First-principles data

Within r2SCAN+D3(BJ), SrAuSi (I-4m2) is found to have a formation energy from the elements of -0.67 eV/atom. ordered In0.5Al0.25Ga0.25S0.5Se0.5 (Pm) was studied in r2SCAN+D3(BJ), where its formation energy from the elements equals -0.75 eV/atom. Within PET-OMAD-S (machine-learned potential), La4Se3S (Pm-3m) is found to have a formation energy from the elements of -1.91 eV/atom. Within PET-MAD-S 1.6 (machine-learned potential), RuPdGa2 (P4/mmm) is found to have a formation energy from the elements of -0.55 eV/atom. HfCu4Au (F-43m) was studied in MACE-MPA-0 (machine-learned potential), where its formation energy from the elements equals -0.26 eV/atom. Sr2CuAg (P4/mmm) was studied in DFT-PBEsol, where its formation energy from the elements equals -0.06 eV/atom. AgAlSiS4 (I-4) was studied in r2SCAN+rVV10, where its formation energy from the elements equals -0.90 eV/atom. Ba2Ag5BiS6 (C2/m) was studied in BEEF-vdW, where its formation energy from the elements equals -0.80 eV/atom. Fe2P-type CoNiP was studied in AM05 (remark: doubtful: it includes the strain energy of another functional's geometry), where its formation energy from the elements equals -0.62 eV/atom. Within rVV10, Lu3H3I2ClBr3 (Cm) is found to have a formation energy from the elements of -1.59 eV/atom. Within PBEsol+D3, BiAlF6 (R-3) (remark: doubtful: it relaxed to a cell whose proportions differ from the given one's by over 8%) is found to have a formation energy from the elements of -2.96 eV/atom. ordered Ga0.5Al0.5BSb2 (Pmm2) was studied in DFT (r2SCAN), where its formation energy from the elements equals 0.21 eV/atom. Within revTPSS, ordered Mg0.5Cd0.25Zn0.25O (R-3m) (remark: doubtful: it includes the strain energy of another functional's geometry) is found to have a formation energy from the elements of -1.96 eV/atom. CsSrTlCl6 (P312) was studied in r2SCAN+SOC, where its formation energy from the elements equals -1.85 eV/atom. Within LAK, ordered Sn0.3Ge0.1Si0.6 (R3m) (remark: doubtful: it includes the strain energy of another functional's geometry) is found to have a formation energy from the elements of 0.20 eV/atom. Within hybrid DFT (HSE06), LiVOsSn (F-43m) (remark: doubtful: it includes the strain energy of another functional's geometry) is found to have a formation energy from the elements of -0.31 eV/atom. Within r2SCAN-L, YZr3 (P4/mmm) (remark: doubtful: it includes the strain energy of another functional's geometry) is found to have a formation energy from the elements of 0.10 eV/atom. Within r2SCAN+rVV10, MnPdO4 (P-1) is found to have a formation energy from the elements of -1.22 eV/atom. RePd8 (I4/mmm) was studied in MACE-MPA-0 (machine-learned potential), where its formation energy from the elements equals 0.01 eV/atom. Within WC, Zr2N2O (I4/mmm) is found to have a formation energy from the elements of -2.41 eV/atom. KMg2Cd2As3 (R-3m) was studied in mBEEF, where its formation energy from the elements equals -0.56 eV/atom. Rh3AsP (I2_12_12_1) was studied in vdW-DF-cx (remark: doubtful: it includes the strain energy of another functional's geometry), where its formation energy from the elements equals -0.49 eV/atom. Within optPBE-vdW, ordered Cd0.5Zn0.5In2O4 (R3m) is found to have a formation energy from the elements of -1.62 eV/atom. cubic caesium cadmium chloride was studied in DFT (r2SCAN), where its formation energy from the elements equals -1.77 eV/atom. Measurements on CsCdCl3 (6-layer polytype, P63/mmc) find a formation enthalpy of -873 kJ/mol (powder, 298.1 K, solution calorimetry).